DFT results

Within DFT (PBE), SrMnSO2 (space group P4/mmm) (remark: not the ground state) is found to have a density of states within about 0.2 eV of the Fermi level of 0.536 states/eV per atom, a spin polarisation near the Fermi level of 50.38 % and a largest spin moment on one atom of 3.004 μB.
Within PBE+D3(BJ), TiNbS₄ (space group P6̄m2) is found to have a volume of 18.5 Å³ per atom.
Within DFT (PBEsol), rock-salt yttrium monosulphide is found to have a density of 4.952 g/cm³, a mean distance to the nearest neighbour of 2.727 Å, a lattice constant a of 5.454 Å and a mean distance from the Y site to its 6 nearest neighbours of 2.727 Å. Measurements on YS (Fm-3m) find a density of 4.83 g/cm³ and a = 5.493 Å (NaCl type, 298 K).
ordered Na₀.₈Li₀.₂Br (space group I4/mmm) (+1% [001] uniaxial strain) was studied in DFT (PBE), where its lowest optical phonon at the zone centre (negative if imaginary) equals -99.76 cm⁻¹ and its mean electronic relative permittivity equals 2.910.
B2 RuNb was studied in AM05, where its density of states within about 0.2 eV of the Fermi level equals 1.530 states/eV per atom and its mean Fermi velocity equals 3.454 10⁵ m/s.
Within DFT (PBEsol), ordered RuGe₀.₅Si₀.₅ (space group P2₁) is found to have a volume of 13.5 Å³ per atom.
Within DFT (PBE), Sr2BiTaO6 (space group Pmm2) (remark: doubtful: it includes the strain energy of another functional's geometry) is found to have an energy of formation of -2.44 eV per atom.
Within BLYP, a sheet of NbS2 is found to have a density of states within about 0.2 eV of the Fermi level of 0.924 states/eV per atom.
Within DFT (PBE), Al₄GeSiS₁₀ (space group Pmn2₁) (-0.8% (001) biaxial strain) is found to have a hole mass (harmonic mean over directions) of 1.806 m_e, an energy relative to the unstrained cell of 1.145 meV/atom and a mean in-plane stress, positive in tension of -0.834 GPa.
Within DFT (PBEsol), AlGaBN₃ (space group P3m1) (remark: doubtful: it includes the strain energy of another functional's geometry) is found to have an energy of formation of -0.76 eV per atom.
ordered ZnS₀.₂Te₀.₈ (space group I4/mmm) was studied in vdW-DF-C09 (remark: doubtful: it relaxed to a cell whose proportions differ from the given one's by over 8%), where its energy of formation equals -0.21 eV per atom.
wurtzite-derived zinc silicon nitride (at 5 GPa) was studied in DFT-LDA, where its volume equals 9.8 Å³ per atom.
Within PBEsol0, 3C-SiC (space group F-43m) (-3% biaxial strain in the (110) plane) is found to have a computed band gap of 2.48 eV. Experiment gives unstrained SiC (3C, F-43m) a band gap of 2.36 eV (298 K).
VLaGe₃ (space group P6₃/mmc) was studied in DFT (PBE), where its largest spin moment on one atom equals 0.000 μB.
Within r2SCAN meta-GGA, Sc₄YN₅ (space group C2/m) (ε_biax = +2% in the (001) plane, all other strains zero) is found to have a computed smallest direct gap of 1.238 eV.
rock-salt lanthanum monophosphide (+3% (001) biaxial strain) was studied in DFT (PBEsol), where its volume equals 28.1 Å³ per atom. In the lab, unstrained LaP (Fm-3m) shows a volume of 27.34 Å³/atom (diffraction).
Within TPSS, A15 OsNb₃ is found to have a density of states within about 0.2 eV of the Fermi level of 0.650 states/eV per atom.
Within DFT (PBE), NiRu₂Ge₂Si (space group P3m1) is found to have a density of states within about 0.2 eV of the Fermi level of 0.961 states/eV per atom.
Within vdW-DF-C09, VMoW₂S₈ (space group Pmm2) (+2% [001] uniaxial strain) is found to have a density of states within about 0.4 eV of the Fermi level of 0.236 states/eV per atom.
Within DFT (PBEsol), Mo₂WNb₂ (space group R3̄m) (-3% (0001) biaxial strain) is found to have a density of states within about 0.2 eV of the Fermi level of 0.514 states/eV per atom and a mean in-plane stress, positive in tension of -9.909 GPa.
Within PET-OMAD-S+D3(BJ) (machine-learned potential), AlN (aluminium nitride) is found to have an elastic constant C44 of 105.8 GPa, a Poisson's ratio (Hill average) of 0.254, a Vickers hardness (empirical estimate) of 17.95 GPa, a longitudinal speed of sound in a polycrystal of 10.44 km/s, a transverse speed of sound in a polycrystal of 5.991 km/s and an elastic Debye temperature of 911.2 K. When it is measured, the C44 is 123 GPa (hexagonal, single crystal, extracted by fitting measured SAW data, surface acoustic wave velocities), the Poisson's ratio is 0.25 (ceramic, 298 K), the Vickers hardness is 1230 kgf/mm² (wurtzite), the longitudinal speed of sound is 10400 m/s (single crystal, thickness extensional mode), the transverse speed of sound is 6333 m/s (wurtzite) and the Debye temperature is 962 K (wurtzite, for T < 300 K).
Within DFT-LDA, hexagonal gadolinium(III) oxide is found to have a largest spin moment on one atom of 6.884 μB.
CrVO3 (space group R3c) (+4.5% shear strain between [1-100] and [11-20]) was studied in DFT-LDA, where its density of states within about 0.2 eV of the Fermi level equals 0.506 states/eV per atom, its spin polarisation near the Fermi level equals -99.99 % and its largest spin moment on one atom equals 2.246 μB.
Within DFT (PBE), In₇Te₁₀ (space group R32) is found to have a density of 5.181 g/cm³, a mean distance to the nearest neighbour of 2.818 Å, a lattice constant a of 15.44 Å, a lattice constant c of 19.36 Å and a mean distance from the In site to its 4 nearest neighbours of 2.859 Å. Measurements on it find a = 14.873, c = 18.91 Å (diffraction).